Computed values

Q: What does PBEsol give for rhombohedral Nb3Ru4In (R-3m) (remark: without LO-TO splitting)?
A: The top optical phonon is 214 cm-1.

Task: estimate the PBEsol result for Sc4SiGe3 (Cm) (remark: without LO-TO splitting).
Answer: top optical phonon 342 cm-1

Q: What does PBEsol give for trigonal Rb2Sn2PBi (P3m1) (remark: without LO-TO splitting)?
A: The top optical phonon is 255 cm-1.

Task: estimate the PBEsol result for monoclinic VMoCr2C2 (Pm) (remark: without LO-TO splitting).
Answer: top optical phonon 762 cm-1

Task: estimate the SevenNet-0 (machine-learned potential) result for Y3Zn2Ga (P-3m1) (remark: without LO-TO splitting).
Answer: top optical phonon 124 cm-1

Q: What does MACE-MPA-0 (machine-learned potential) give for trigonal Ba2In6Cd (P-3m1) (remark: without LO-TO splitting)?
A: The top optical phonon is 116 cm-1.

Task: estimate the PET-OMat-S (machine-learned potential) result for tetragonal Ni5AgP (P4/mmm) (remark: without LO-TO splitting).
Answer: top optical phonon 375 cm-1

Q: What does PET-OMAD-S (machine-learned potential) give for monoclinic Al5Ga3P6Sb2 (Cm) (remark: without LO-TO splitting)?
A: The top optical phonon is 439 cm-1.

Q: What does PET-MAD-S 1.6 (machine-learned potential) give for monoclinic NbWGaC (Pm) (remark: without LO-TO splitting)?
A: The top optical phonon is 694 cm-1.

Q: What does MACE-MPA-0 (machine-learned potential) give for tetragonal Sr2HfTiO6 (P4mm) (remark: without LO-TO splitting)?
A: The top optical phonon is 783 cm-1.

Q: What does SevenNet-l3i5 (machine-learned potential) give for trigonal Bi3RuTi2O9 (P-3m1) (remark: without LO-TO splitting)?
A: The top optical phonon is 732 cm-1.

Task: estimate the MACE-MPA-0 (machine-learned potential) result for Mg4IrAuIn2 (P-6m2) (remark: without LO-TO splitting).
Answer: top optical phonon 303 cm-1

Task: estimate the PBEsol result for tetragonal Zr2HfCu3 (P4/mmm) (remark: without LO-TO splitting).
Answer: top optical phonon 170 cm-1

Task: estimate the PBEsol result for monoclinic Hg2Tl4SeO (P2/m) (remark: without LO-TO splitting).
Answer: top optical phonon 202 cm-1

Q: What does GFN1-xTB (tight binding) give for trigonal In3PAs2 (P-3m1) (remark: without LO-TO splitting)?
A: The top optical phonon is 293 cm-1.

Q: What does r2SCAN give for monoclinic cesium uranyl chloride (Cs2UO2Cl4) (C2/m) (remark: without LO-TO splitting)?
A: The top optical phonon is 910 cm-1.
In the lab, it shows a highest zone-centre phonon of 922 cm⁻¹ (infrared spectroscopy).

Q: What does r2SCAN give for C4H7I2NS2 (Cc) (+1.6% uniaxial strain along [010]) (remark: without LO-TO splitting)?
A: The top optical phonon is 3156 cm-1.

Task: estimate the PBEsol result for rhombohedral LiTaSe3 (R3c) (remark: without LO-TO splitting).
Answer: top optical phonon 311 cm-1

Q: What does MACE-MPA-0 (machine-learned potential) give for orthorhombic Fe4Pt3Ni (Pmmm) (remark: without LO-TO splitting)?
A: The top optical phonon is 218 cm-1.

Q: What does PBEsol give for rhombohedral ZnAlSbSe (R3m) (remark: without LO-TO splitting)?
A: The top optical phonon is 345 cm-1.

Q: What does PBEsol give for BaSr2Ti3O9 (P4/mmm) (remark: without LO-TO splitting)?
A: The top optical phonon is 766 cm-1.

Q: What does MACE-MPA-0 (machine-learned potential) give for tetragonal Zr8Ni (I4/mmm) (remark: without LO-TO splitting)?
A: The top optical phonon is 155 cm-1.

Task: estimate the rVV10 result for rhombohedral Cu2Te3 (R-3m) (remark: without LO-TO splitting).
Answer: top optical phonon 149 cm-1

Task: estimate the SevenNet-0 (machine-learned potential) result for trigonal Co6PtGe4 (P3m1) (remark: without LO-TO splitting).
Answer: top optical phonon 276 cm-1

Task: estimate the PET-MAD-S 1.6 (machine-learned potential) result for tetragonal V4MoGe3 (I4/mcm) (remark: without LO-TO splitting).
Answer: top optical phonon 350 cm-1

Task: estimate the HSE06 result for hexagonal Sc4InSnC2 (P-6m2) (remark: without LO-TO splitting).
Answer: top optical phonon 569 cm-1

Q: What does MACE-MPA-0 (machine-learned potential) give for monoclinic Sc2GeS4 (C2/m) (remark: without LO-TO splitting)?
A: The top optical phonon is 313 cm-1.

Q: What does SevenNet-0 (machine-learned potential) give for orthorhombic Cu3In2Sb (Amm2) (remark: without LO-TO splitting)?
A: The top optical phonon is 173 cm-1.

Task: estimate the PET-OMAD-S (machine-learned potential) result for tetragonal YAu4Cu2 (I4/mmm) (remark: without LO-TO splitting).
Answer: top optical phonon 187 cm-1

Q: What does PBEsol give for cubic Sn4GaS8 (F-43m) (remark: without LO-TO splitting)?
A: The top optical phonon is 310 cm-1.

Q: What does PET-OMat-S (machine-learned potential) give for monoclinic Nb6Si2BC (C2/m) (remark: without LO-TO splitting)?
A: The top optical phonon is 706 cm-1.

Q: What does HISS give for Nb2RuAg3 (P63/mmc) (remark: without LO-TO splitting)?
A: The top optical phonon is 357 cm-1.